DFT results

* LiSiBO4 (I-4, No. 82): DD-RSH-CAM calculated band gap 11.32 eV
* MoAs2O6 (Aea2, No. 41): r2SCAN+rVV10 calculated band gap 1.84 eV
* BaCu2Te2 (Pnma): r2SCANh calculated band gap 1.34 eV
* Hg2ZnTe3 (Cc, No. 9): HSE06 hybrid DFT calculated band gap 0.66 eV
* Ruddlesden-Popper Sr3Cr2O7 (I4/mmm): HSE06 hybrid DFT calculated band gap 2.39 eV
* CsLaCdTe3 (Cmcm, No. 63): HSE06 hybrid DFT calculated band gap 2.41 eV
* Ba16Ti7SnSe32 (Cm): HSEsol calculated band gap 2.63 eV
* pyrochlore La2Hf2O7: HSE06 hybrid DFT calculated band gap 5.98 eV; vs expt.: La2Hf2O7 (Fd-3m): band gap 5.6 eV (film, photoconductivity)
* Ba2Y2Zn8O13 (Cm, No. 8): DD-RSH-CAM with spin-orbit coupling calculated band gap 4.63 eV
* Hf3GeO8 (I-42m): HSE06 hybrid DFT calculated band gap 6.37 eV
* GeI4 (P2_1/c, No. 14): DD-RSH-CAM with spin-orbit coupling calculated band gap 3.28 eV
* AgCdInSe3 (C222_1, No. 20): DD-RSH-CAM with spin-orbit coupling calculated band gap 1.40 eV
* TlSnS3 (P-1, No. 2): HSE06 hybrid DFT calculated band gap 2.01 eV
* Rh7Ir3 (C2/m, No. 12): DFT (PBEsol) calculated band gap 0.00 eV
* Ba3ZrTi2O9 (P-3m1): HSE06 hybrid DFT calculated band gap 3.61 eV
* CaAg2Te2 (Pnma, No. 62): HSE06 hybrid DFT calculated band gap 1.41 eV
* Ti47CrIn16 (Cm, No. 8): r2SCAN meta-GGA calculated band gap 0.00 eV
* TiSn9O20 (C2/m, No. 12): G0W0 with spin-orbit coupling calculated band gap 3.64 eV
* Mg3Al2Si3O12 garnet: HSE06 hybrid DFT calculated band gap 7.06 eV; vs expt.: band gap 8.7 eV (pyrope, 300 K, normal-incidence specular reflectance)
* Ge2SiSe6 (Ibam, No. 72): DD-r2SCANH with spin-orbit coupling calculated band gap 2.02 eV
* monoclinic Cu2GeS3: HSE06 hybrid DFT calculated band gap 1.35 eV; vs expt.: band gap 1.59 eV (exciton photoluminescence)
* SrLu2O4 (Pnma, No. 62): HSE06 hybrid DFT calculated band gap 5.30 eV
* NaTaN2 (R-3m): DD-RSH-CAM with spin-orbit coupling calculated band gap 2.43 eV
* Sc11Ga20VO48 (F222, No. 22): HSE06 hybrid DFT calculated band gap 4.54 eV
* InSiTe3 (P-31m): rev-vdW-DF2 calculated band gap 0.22 eV
* AgZn2GaS4 (I-4, No. 82): DD-r2SCANH with spin-orbit coupling calculated band gap 2.86 eV
* 211 MAX phase Zr2AlC: DFT (PBEsol) calculated band gap 0.00 eV
* Ba2ZnUO6 (Fm-3m): HSE06 hybrid DFT calculated band gap 3.60 eV
* MgZrN2 (I4_1/amd, No. 141), start: r²SCAN: GW (G0W0 from r2SCAN) calculated band gap 1.60 eV
* SbSiTe3 (R-3, No. 148): DD-RSH-CAM with spin-orbit coupling calculated band gap 0.68 eV; vs expt.: band gap 0.6 eV (powder, optical absorption edge)
* BaCdSb2 (Pnma, No. 62): r2SCAN+rVV10 calculated band gap 0.00 eV
* Fe7Co2 (P-3m1, No. 164): r2SCAN+rVV10 calculated band gap 0.00 eV